Formula; Space group; System; Functional; Remark; Result; observed
AsHgSeTl; R3m; -; HSE06; -; mean density of states in a window of roughly ±0.2 eV centred on EF 0.025 states/eV per atom; -
silicon diselenide (SiSe2); P2_1/c; -1% uniaxial strain along [010]; MACE-MPA-0 (machine-learned potential); -; "energy relative to the unstrained structure 0.165 meV per atom; uniaxial normal stress (compression negative) -0.188 GPa"; -
Pb2Zr3O8; C2/m; -; PBEsol; -; electron band mass 1.26 m0; -
Pt2Ni3Pb4; P3m1; at 9 GPa; HSEsol; -; calculated E_gap 0.00 eV; -
Cl6HgNa2Sn; R3; -; PBEsol; -; "elastic tensor component C33 36.54 GPa; elastic tensor component C44 9.21 GPa; νH 0.376; polycrystalline longitudinal elastic wave velocity vl 3.247 km s⁻¹; transverse sound velocity vt of the polycrystalline aggregate 1.449 km s⁻¹; Debye temperature derived from elastic moduli 163.8 K"; -
CrIn2O6; I-42m; -; r2SCAN; -; enthalpy of formation -1.71 eV atom⁻¹; -
AlLaO6ScY; R3; -1% uniaxial strain along [11-20]; HSE06; -; calculated E_gap 5.99 eV; -
Ag4Pd2Ti; C2/m; -; PBEsol; -; mean density of states in a window of roughly ±0.2 eV centred on EF 0.481 states/eV per atom; -
CaO4; P2/m; -; r2SCAN+D3(BJ); doubtful: two programs disagree under rev-vdW-DF2; lattice parameter c 6.050 angstrom; -
BrF2I3K2; I4mm; -; HISS; -; electron band mass 0.42 m0; -
1T-titanium ditelluride; P-3m1; -1% biaxial strain in the (11-20) plane; r2SCAN+D3(BJ); -; "a-axis length 3.753 angstrom; lattice parameter c 6.492 angstrom; volumetric mass density 6.311 g/cm3; ⟨dNN⟩ 2.748 angstrom; shortest Ti nearest-neighbour distance 2.748 angstrom; longest Ti–neighbour distance in the first coordination sphere 2.759 angstrom"; unstrained TiTe2 (P-3m1): a = 3.777, c = 6.498 Å (diffraction structure refinement), density = 6.28 g/cm³
SSeTe2Zn4; I-42m; -; PBE0; -; calculated E_gap 2.62 eV; -